Simulation summary

At the DFT-PBEsol level, B1 ZrC (-1.5% strain applied along the [110] axis) shows an EPC constant λ of 0.170 and an electron mean free path at 300 K of 22.85 nm.
At the DFT-PBEsol level, half-Heusler ScNiSb in F-43m, cubic shows a V/N of 18.3 A^3/atom.
According to DFT-PBEsol, tetragonal SrMoO$_4$ has a unit cell dimension a of 5.390 Å, a unit cell dimension c of 11.90 Å, a density of 4.755 g/cm³, an average nearest-neighbor distance of 1.908 Å and an average distance d$_{avg}$ from Sr to the 8 nearest atoms of 2.579 Å. In experiments on it, a = 5.371, c = 11.964 Å (tetragonal) and the density is 4.662 g/cm³ (298 K).
According to MS2, ordered Ge$_{0.5}$Si$_{0.5}$C in R3m, rhombohedral has a theoretical band-gap energy of 0.55 eV.
According to SevenNet-0 (machine-learned potential), RuAgRh$_2$ in P3m1, trigonal has an elastic stiffness constant C$_{44}$ of 34.37 GPa, a Poisson's ratio (Hill) of 0.406, a polycrystalline longitudinal sound velocity of 4.894 km s⁻¹, a shear sound speed (polycrystalline) of 1.949 km s⁻¹ and a Θ$_D$ (elastic) of 266.2 K.
At the DFT-r2SCAN level, body-centered cubic V ((001)-plane biaxial strain: -1%) shows a V/N of 13.2 A^3/atom. Experiment gives unstrained V (Im-3m) a volume of 13.94 Å³/atom (diffraction).
According to DFT-PBEsol, BN in F-43m, cubic has a theoretical minimum direct band gap of 8.857 eV. Experimentally, BN (hexagonal (layered), P63/mmc) has a smallest direct gap of 6.42 eV (film, 300 K, photocurrent excitation spectroscopy).
At the DFT-PBEsol level, CaCu5-type YCu5 in P6/mmm shows a bulk elastic modulus of 126 GPa.